Computed values

With DFT-r2SCAN, we obtain for AgCu3Rh (space group Cm) a volume of 13.2 Å³ per atom.
Calculations on Ca2RuN2 (space group I4/mmm) with DFT-PBEsol (remark: doubtful) yield a density of states within about 0.2 eV of the Fermi level of 0.492 states/eV per atom.
With DFT (LDA), we obtain for Au2CdZr3 (space group P4/mmm) a calculated band gap of 0.00 eV.
Calculations on MgO4Sc2 (space group R3m) with rigid-ion Morse (force field) yield a bulk modulus of 162 GPa.
Calculations on CsGeI6Sb (space group P312) (external pressure of 3 GPa) with DFT-PBEsol yield a lowest optical phonon at the zone centre (negative if imaginary) of -28.29 cm⁻¹.
Calculations on Ag2HfSeTe2 (space group Cmc21) with DFT-r2SCAN (remark: without LO-TO splitting) yield a top optical phonon of 224 cm⁻¹.
With DFT-r2SCAN, we obtain for IrSnTe (space group P21/c) (-1.5% biaxial strain parallel to (001)) a lowest optical phonon at the zone centre (negative if imaginary) of 70.93 cm⁻¹.
With PET-MAD-S 1.6+D3(BJ) (machine-learned potential), we obtain for GaInLu2N4 (space group Amm2) an energy of formation of -1.02 eV per atom.
Calculations on CNZr2 (space group Pmma) with HSEsol yield a density of states within about 0.2 eV of the Fermi level of 0.381 states/eV per atom.
Calculations on O6Pd2Zr (space group P-31m) (+1% uniaxial deformation along [1-100], cell otherwise fixed) with DFT-r2SCAN yield an energy relative to the unstrained cell of 1.241 meV/atom and a uniaxial stress, positive in tension of 3.497 GPa.
Calculations on Mo6TiV (space group P4/mmm) with HISS+SOC yield a density of states within about 0.2 eV of the Fermi level of 0.451 states/eV per atom.
With DFT-PBEsol, we obtain for Pt2SiTi3 (space group P4/mmm) (at the lattice parameters of Ti3Pt2Ga) a lowest optical phonon at the zone centre (negative if imaginary) of 63.68 cm⁻¹.
With DFT-r2SCAN, we obtain for ScTe2Tl (space group R-3m) a density of 6.574 g/cm³, a mean distance to the nearest neighbour of 3.079 Å and a mean distance from Tl to its 6 nearest neighbours of 3.446 Å.
With PET-OMat-S (machine-learned potential), we obtain for AlInSe6Zn3 (space group R3) a shear modulus (Hill average) of 21.30 GPa, a Young's modulus (Hill average) of 53.68 GPa, an elastic constant C11 of 64.48 GPa, an elastic constant C12 of 25.89 GPa, an elastic constant C13 of 17.70 GPa and an elastic constant C33 of 84.66 GPa.
Calculations on GeO4V (space group I-4) with DFT-r2SCAN yield an energy of formation of -2.07 eV per atom.
Calculations on O3SnZn (space group C2/m) with r2SCAN+rVV10 yield a calculated band gap of 2.09 eV. In the lab, O3SnZn (R-3) shows a band gap of 3.7 eV (powder, optical absorption).
With PET-OMat-S (machine-learned potential), we obtain for ClCsHRb (space group R3m) (-0.8% biaxial strain parallel to (0001)) (remark: without LO-TO splitting) a top optical phonon of 561 cm⁻¹.
Calculations on CuNaS (space group P63/mmc) with rSCAN yield a calculated smallest direct gap of 0.801 eV.
Calculations on Al3Ni2 (space group Immm) (-1% biaxial strain parallel to (100)) with DFT-PBEsol yield a density of states within about 0.2 eV of the Fermi level of 0.421 states/eV per atom, an energy relative to the unstrained cell of 1.957 meV/atom and a mean in-plane stress, positive in tension of -2.517 GPa.
With PBEsol+D3(BJ), we obtain for CuO4Sr2 (space group I4/mmm) a volume of 12.6 Å³ per atom.
With HISS, we obtain for AsCdGaS (space group R3m) a calculated band gap of 1.88 eV.
With DFT-PBEsol, we obtain for TiSiC2 (space group Pmn21) an energy of formation of -0.10 eV per atom.
Calculations on MnRh (space group Pmma) with DFT-PBEsol (remark: not the ground state; doubtful) yield a density of 10.98 g/cm³, a mean distance to the nearest neighbour of 2.491 Å, a lattice constant a of 4.078 Å, a lattice constant b of 2.593 Å, a lattice constant c of 4.515 Å and a mean distance from the Mn site to its 12 nearest neighbours of 2.556 Å.
Calculations on zinc-blende ZnS (space group F-43m) (+3% shear strain between [110] and [001]) with DFT-r2SCAN yield a mean distance to the nearest neighbour of 2.324 Å, a shortest distance from Zn to its first shell of neighbours of 2.324 Å and a longest distance from Zn to its first shell of neighbours of 2.343 Å.
With DFT-PBEsol, we obtain for Bi3Mg4Rb (space group P4/mmm) a hole mass (harmonic mean over directions) of 0.372 m_e, a shear modulus (Hill average) of 10.53 GPa, a Young's modulus (Hill average) of 27.24 GPa, an elastic constant C11 of 55.36 GPa and an elastic constant C12 of 8.66 GPa.
Calculations on Pt2S2Se3Te3Zr2 (space group Cm) with DFT-PBEsol (remark: doubtful: it includes the strain energy of another functional's geometry) yield an energy of mixing from ZrPtSSe3 and ZrPtSTe3 in the Pm structure of 13.92 meV/atom.
Calculations on AsGeLi (space group R-3m) with MACE-MPA-0 (machine-learned potential) (remark: doubtful: it includes the strain energy of another functional's geometry) yield an energy of formation of -0.23 eV per atom.
With DFT-r2SCAN, we obtain for Al2As5In4P (space group P3m1) an energy of formation of -0.43 eV per atom.
With DFT-r2SCAN, we obtain for In6N5P (space group P31m) a density of 6.440 g/cm³, a mean distance to the nearest neighbour of 2.192 Å, a lattice constant a of 6.314 Å, a lattice constant c of 5.899 Å and a mean distance from the In site to its first shell of neighbours of 2.180 Å.
Calculations on CO2 (space group Cc) with r2SCAN+D3(BJ) yield a mean electronic relative permittivity of 3.067 and a long-wavelength refractive index (mean over directions) of 1.751. Measurements on CO2 (solid, Pa-3) find a refractive index of 1.41 (at 589 nm).
Calculations on Hg2Zn4S5Se (space group R3m) with CAM-B3LYP yield a bulk modulus of 69 GPa.
Calculations on Co3Rh2 (space group I4/mmm) with DFT (LDA) yield a density of states within about 0.4 eV of the Fermi level of 1.470 states/eV per atom, a spin polarisation near the Fermi level of -15.99 % and a largest spin moment on one atom of 1.575 μB.